With r2SCAN meta-GGA, we obtain for Cr3N2 (R-3m, #166) (remark: without LO-TO splitting) a highest-frequency Γ mode without LO–TO splitting of 631 1/cm.
Calculations on MgAgZn2 (P4/mmm) with HISS yield an average volume per atom of 17 Å^3/atom.
With HSE06 hybrid DFT, we obtain for TiIrRuGe (I-4m2, #119) an average volume per atom of 14 Å^3/atom.
Calculations on Al2ZrO5 (Cmcm) (+0.5% biaxial strain in the (001) plane) with r2SCAN meta-GGA (remark: without LO-TO splitting) yield a highest-frequency Γ mode without LO–TO splitting of 853 1/cm.
Calculations on Zr6Cr3Ir2Pd (Cmmm) with HSE06 hybrid DFT yield a calculated band-gap energy of 0.0 eV.
Calculations on RuPt (P4/mmm, #123) with DFT-LDA yield a frequency of the lowest Γ-point optical mode (negative values denote imaginary frequencies) of 166.8 1/cm.
Calculations on SrSnSO6 (P312) with BEEF-vdW yield a formation energy from the elements of -1.6 eV per atom.
Calculations on Mg8Cu2AlZn (P422) (-0.5% uniaxial strain along [001]) with r2SCAN+D3(BJ) yield an average volume per atom of 18 Å^3/atom.
Calculations on ScHOSe (P21/m) with mBEEF yield an average volume per atom of 15 Å^3/atom.
With rev-vdW-DF2, we obtain for MoPt2-type VPt2 (Immm, #71) (biaxially strained by -2.25% in the (010) plane) an average volume per atom of 14 Å^3/atom. As measured, unstrained VPt2 (Immm) has a volume of 14.39 Å³/atom (diffraction).
With HSE06 hybrid DFT, we obtain for Ba2CuAl (R3m, #160) a formation energy from the elements of -0.1 eV per atom.
With QSGW, we obtain for 2H-YCuO2 (P63/mmc) (+1% biaxial strain in the (0001) plane) a calculated band-gap energy of 5.2 eV. Experimentally, unstrained YCuO2 (phase not stated) has an optical gap of 3.5 eV.
With MACE-MPA-0+D3(BJ) (machine-learned potential), we obtain for GaAlNP (P3m1, #156) (+4.5% uniaxial strain parallel to [0001]) a strain energy Es of 15.94 meV per atom and an axial stress under uniaxial loading (tensile positive) of 7.427 GPa.
Calculations on Al2Se3 (R-3c, #167) with rSCAN (remark: doubtful: it includes the strain energy of another functional's geometry) yield a formation energy from the elements of -0.9 eV per atom. When Al2Se3 (monoclinic, Cc) is measured, the formation enthalpy is -566.9 kJ/mol (298.15 K).
Calculations on TiCr5 (C2/m, #12) (biaxially strained by -2.4% in the (010) plane) with r2SCAN meta-GGA yield a lattice parameter a of 8.473 Å, a b-axis length of 4.173 Å, a c lattice constant of 4.865 Å, a density of 7.252 g/cm3, an average nearest-neighbor distance of 2.423 Å and a distance from titanium to the closest atom in its first coordination shell of 2.432 Å.
With r2SCAN+D4, we obtain for InGa3AlSb5 (Imm2, #44) a formation energy from the elements of -0.2 eV per atom.
With HSE06 hybrid DFT, we obtain for TaVIr2O8 (Immm, #71) (ε_biax = +1% in the (001) plane, all other strains zero) a net spin moment of 0.0 Bohr magnetons per atom.
With DFT (PBEsol), we obtain for Cu2ZnSnSeS3 (Cm, #8) a B0 of 76 GPa.
Calculations on InCuSn (F-43m) with r2SCAN+rVV10 yield a formation energy from the elements of 0.0 eV per atom.
Calculations on TiZrSn2As2 (P4mm, #99) with HSE06 hybrid DFT yield an average DOS within approximately ±0.2 eV of the Fermi level of 0.420 states/eV per atom.
Calculations on SrPb5S6 (C2/m, #12) (P = 1.5 GPa) with DFT (PBEsol) yield a frequency of the lowest Γ-point optical mode (negative values denote imaginary frequencies) of 53.27 1/cm.
Calculations on FrRbSe4 (C2/m) with HSE06 hybrid DFT (remark: doubtful: it relaxed to a cell whose proportions differ from the given one's by over 8%) yield an average volume per atom of 36 Å^3/atom.
Calculations on Sn2Ge4SiC (Fmm2, #42) (+0.8% uniaxial strain parallel to [001]) with AM05 yield an average DOS within approximately ±0.2 eV of the Fermi level of 0.051 states/eV per atom, a strain energy Es of 0.384 meV per atom and an axial stress under uniaxial loading (tensile positive) of 0.709 GPa.
With r2SCAN meta-GGA, we obtain for NbFe5 (F-43m, #216) (P = 6 GPa) a lattice parameter a of 6.691 Å, a density of 8.252 g/cm3, an average nearest-neighbor distance of 2.497 Å and a mean first-shell distance ⟨R⟩ for the Fe site of 2.541 Å.
With r2SCAN meta-GGA, we obtain for Ta2Se3 (P21/m) an average volume per atom of 20 Å^3/atom.
Calculations on Au2AgSn2 (P3m1) with PET-OMat-S (machine-learned potential) yield a G_VRH of 3.42 GPa, a modulus of elasticity (Hill average) of 10.08 GPa, an elastic constant C11 of 73.28 GPa, an elastic constant C12 of 63.61 GPa, an elastic constant C13 of 58.50 GPa and an elastic constant C33 of 66.89 GPa.
With r2SCAN meta-GGA, we obtain for β-CoAl an average volume per atom of 11 Å^3/atom.
With rVV10, we obtain for HfMoS3Te (P3m1) (at 2 GPa) (remark: without LO-TO splitting) a highest-frequency Γ mode without LO–TO splitting of 415 1/cm.
Calculations on BaSnF6 (Fm-3m, #225) with HSE06 hybrid DFT yield an average volume per atom of 24 Å^3/atom.
Calculations on NbVNi4 (Cmmm) with HSE06 hybrid DFT yield a calculated band-gap energy of 0.0 eV.
With SOGGA, we obtain for SiGeS2Se2 (Imma, #74) an electron band mass of 0.29 m0.
Calculations on NaLi2AgI4 (I-42m) with DFT (PBEsol) yield a static dielectric constant of 5.